sX-LDA gives Rb2ZnSnTe4 [#121] (-0.5% [001] uniaxial strain) a computed direct band gap of 1.534 eV and a hole effective mass mh* harmonically averaged over directions of 0.688 m₀.

LDA gives HfPtS3Te [#156] (remark: doubtful: it includes the strain energy of another functional's geometry) a formation energy of -1.01 eV per atom.

GGA-PBEsol predicts that InAlSe2 [#122] has a c44 of 10.67 GPa.

PET-OMAD-S (machine-learned potential) predicts that NaZn2AlSe4 [#42] has a mean atomic volume of 24.3 A^3/atom.

GGA-PBEsol gives L12 FePt3 [Pm-3m] (-1.6% biaxial strain in the (001) plane) (remark: not the ground state) a mean atomic volume of 14.1 A^3/atom. When unstrained FePt3 (Pm-3m) is measured, the volume is 14.42 Å³/atom (diffraction).

WC gives RbCaVI2Cl4 [#5] (ferromagnetic configuration) (remark: doubtful: it includes the strain energy of another functional's geometry) a formation energy of -1.89 eV per atom.

TPSS predicts that MnGa2Se4 [I-4] (+1% uniaxial strain along [001], other dimensions held) has a largest local magnetic moment (spin contribution) of 4.299 Bohr magnetons, a strain energy of 0.318 meV atom⁻¹ and a uniaxial stress (tension positive) of 0.493 GPa. Experiment gives unstrained MnGa2Se4 (I-4) an ordered moment of 4.8 μB (for Mn, neutron powder diffraction at 4.2 and 3 K).

PBEsol+DMFT gives Nb2CoAl3 [#65] a highest long-lived on-site d-electron moment in the paramagnetic (PM) phase of 0.624 Bohr magnetons, a maximum equal-time d-shell moment of 1.728 Bohr magnetons and a mass enhancement factor of 1.641.

SevenNet-0 (machine-learned potential) predicts that CaCoNiSi2 [#74] has a K0 of 108 GPa.

PET-OMAD-S (machine-learned potential) predicts that ZnHfO3 [I4/mcm] has a mean atomic volume of 12.0 A^3/atom.

PET-OMat-S (machine-learned potential) predicts that Ga5PAs4 [#44] (biaxially strained by +3% in the (001) plane) has a strain energy of 12.77 meV atom⁻¹ and an average in-plane stress (tensile positive) of 2.855 GPa.

HSEsol gives Ir3Te2 [#155] (constrained to the Pt3Te2 lattice) a density of states within about 0.2 eV of the Fermi energy of 0.480 states/eV per atom.